Simulation summary

| Formula | Symmetry | Case | observed | Functional | Remark | Result |
|---|---|---|---|---|---|---|
| Y4Se3SCl4 | Fmm2 | +1.5% shear strain between [100] and [001] | - | r2SCAN+D3(BJ)-ATM | - | total energy per atom referenced to zero strain 0.138 meV/atom; shear stress 0.104 GPa |
| L12 tantalum trialuminide | - | - | TaAl3 (I4/mmm): volume 15.75 Å³/atom (293 K, diffraction) | HISS+SOC | - | mean atomic volume 15.6 Å³ per atom |
| YIn4P5 | I-4m2 | - | - | PBEsol | without LO-TO splitting | highest-frequency Γ mode without LO–TO splitting 339 cm⁻¹ |
| GaCuBe₂Se₄ | I-42m | - | - | r2SCAN | without LO-TO splitting | highest-frequency Γ mode without LO–TO splitting 508 cm⁻¹ |
| SnNi₂La | R-3m | - | - | PBEsol | doubtful | Drude ħω_p (c-axis component) 3.634 eV |
| HgCdCs₄Br₂ | Amm2 | - | - | optB88-vdW | - | calculated electronic band gap 0.00 eV |
| HfSn3O8 | P2 | - | - | HSE06 | - | calculated electronic band gap 4.10 eV |
| Zr6AlC | R-3 | - | - | MACE-MPA-0 (machine-learned potential) | - | C44 29.79 GPa; VRH Poisson's ratio 0.350; longitudinal sound velocity vl (polycrystalline) 4.708 km/s; polycrystalline transverse sound velocity 2.260 km/s; θD^el 279.4 K |